At the r²SCAN level, MnFe3Co2SnSi (P-4m2) shows a magnetic moment of 1.25 Bohr magnetons per atom. At the HSE level, the (100) facet of palladium telluride (Pd8Te) (I4/mmm) (8.3 Å thin film) shows a workfunction of 4.88 eV. At the GGA-PBEsol level, a neutral vacancy on the silicon sublattice in thorium cobalt silicide (ThCo9Si2) (I4_1/amd) (24-atom simulation cell) shows a density of states N(E) averaged over approximately EF ± 0.4 eV of 1.259 states/eV per atom, a spin polarization near the Fermi level of -48.74 %, a total spin magnetic moment of the cell of 19.58 Bohr magnetons and a largest atomic spin magnetic moment of 1.336 Bohr magnetons. At the MACE-MPA-0 (machine-learned potential) level, a neutral selenium-on-chromium antisite defect (site 1 of 3) in pseudo-hollandite TlCr5Se8 (pure-element reservoirs, 28-atom supercell) shows a formation enthalpy of 2.43 eV. At the GGA-PBEsol level, neutral helium at an interstitial site in strontium palladium zinc germanide (SrPdZnGe2) (I-4m2) (25-atom simulation cell) shows a density of states N(E) averaged over approximately EF ± 0.4 eV of 0.324 states/eV per atom. According to HSE, the Y-Pd-Zn compound Y3PdZn2 (P4/mmm) has a calculated electronic band gap of 0.00 eV. At the PBE0-1/3 level, Cs3CdCl5 (I4/mcm) shows a calculated maximum bandgap in the neighbourhood of the Fermi energy of 6.436 eV and a calculated HOMO-LUMO gap of 6.436 eV. At the GGA-PBEsol level, the (001) surface of Ti5MoMn6 (Immm) (6.2 Å film) shows an E_surf of 2.86 J/m^2. At the MACE-MPA-0 (machine-learned potential) level, In3P2As (Pmn2_1) shows a θD from the mean sound velocity of 255.8 K. At the r²SCAN level, the neutral tin self-interstitial in scandium tin nitride (Sc3SnN2) (P6_3/mmc) (pure-element reservoirs, 36-atom supercell) shows a formation enthalpy of 6.00 eV. At the HISS+SOC level, YTaN2O (Pnma) shows a calculated electronic band gap of 2.53 eV. In experiments on YTaN2O (alloy, Pnma), the band gap is 2.1 eV (diffuse reflectance). At the LDA level, the Pb4GeTe5 (100) surface (I4) (15.0 Å thin film) shows a valence band maximum below the vacuum level of 4.96 eV. According to HSE, the (100) facet of hafnium manganese arsenide (HfMn4As2) (P4_2/mnm) (3.5 Å thin film) (remark: doubtful) has a workfunction of 4.30 eV. According to r²SCAN+SOC, substitutional cadmium on the indium site in Mg-Nb-In compound Mg2NbIn (P4/mmm) (1 out of 8) has a density of states N(E) averaged over approximately EF ± 0.4 eV of 0.377 states/eV per atom. At the LDA level, calcium magnesium mercury arsenide (CaMgHg2As2) (P1) shows a calculated electronic band gap of 0.00 eV. According to PET-OMat-S (machine-learned potential), TiAuZn2 (F-43m) (remark: without LO-TO splitting) has a top zone-centre optical mode of 203 cm⁻¹. According to HSE, yttrium zinc rhodium germanide (YZnRhGe2) (I-4m2) has a calculated electronic band gap of 0.00 eV. At the SOGGA level, a neutral Cr-on-Pd antisite (site 4 of 5) in CrPd14Te (P4/mmm) (32-atom cell) shows a density of states N(E) averaged over approximately EF ± 0.4 eV of 1.158 states/eV per atom, a spin polarization near the Fermi level of 23.25 %, a total spin magnetic moment of the cell of 8.829 Bohr magnetons and a largest atomic spin magnetic moment of 2.871 Bohr magnetons. At the r²SCAN level, the (10-10) surface of ZrCoZn (P-62m) (17.6 Å film) shows an E_surf of 2.01 J/m^2. According to GFN1-xTB (tight binding), tungsten titanium molybdenum sulfide (W2TiMoS8) (Pmm2) has a density of states N(E) averaged over approximately EF ± 0.4 eV of 0.375 states/eV per atom. At the rVV10 level, substitutional bromine on the selenium site (site 2 of 4) in HfSnS2Se2 (P3m1) (1 out of 16) shows an energy of substitution of -0.79 eV. At the HSE level, the Pb3Sn2Se2Te3 (100) surface (C2/m) (12.7 Å thin film) shows an electron affinity χ of 3.87 eV. According to WC, the V-Cr-Mn compound VCr2Mn (F-43m) (remark: doubtful) has a calculated electronic band gap of 0.00 eV. According to GGA-PBEsol, a neutral cobalt-on-molybdenum antisite defect (site 2 of 2) in Mo-Rh-Co compound Mo2Rh3Co3 (P-6m2) (pure-element reservoirs, 24-atom supercell) has a formation enthalpy of 0.94 eV. According to GGA-PBEsol, the (010) facet of cobalt gallium germanide (Co6Ga5Ge) (Cmmm) (12.1 Å thin film) has a nearest-neighbor distance averaged over all atoms of 2.408 Å, a height difference between the highest and lowest nuclei in the film of 10.65 Å and a shortest interatomic contact of 2.320 Å. According to DD-r²SCANH, Ag substituting for Pb (site 2 of 3) in Pb3TiO5 (P21) (16.7% Ag) (remark: doubtful) has a calculated maximum bandgap in the neighbourhood of the Fermi energy of 1.293 eV, a total spin magnetic moment of the cell of 0.500 Bohr magnetons and a largest atomic spin magnetic moment of 0.242 Bohr magnetons. At the vdW-DF3-opt2 level, Sr2TeBr2 (R-3m) shows a calculated maximum bandgap in the neighbourhood of the Fermi energy of 2.739 eV and a calculated HOMO-LUMO gap of 2.739 eV. At the HSE level, the (11-20) facet of barium zirconium oxide (BaZrO3) (R-3c) (11.8 Å thin film) shows a nearest-neighbor distance averaged over all atoms of 2.153 Å, a height difference between the highest and lowest nuclei in the film of 10.97 Å and a shortest interatomic contact of 1.912 Å. At the r²SCAN level, Cd2Hg2SeTe3 (Amm2) shows a calculated HOMO-LUMO gap of 0.072 eV. At the TASK level, titanium chloride (TiCl2) (R3m) shows a calculated smallest direct gap of 1.106 eV. At the PBEsol+DMFT level, the Ta-Co-Ru-Al compound Ta4Co7RuAl4 (P-43m) shows a max. long-lived d moment (PM state) of 0.503 Bohr magnetons, a highest instantaneous on-site magnetic moment of the d electrons of 1.467 Bohr magnetons and a quasiparticle mass renormalisation of 1.740. At the HSE level, the (100) facet of titanium niobium germanide (TiNbGe) (I4/mmm) (11.2 Å thin film) shows a calculated electronic band gap of 0.00 eV.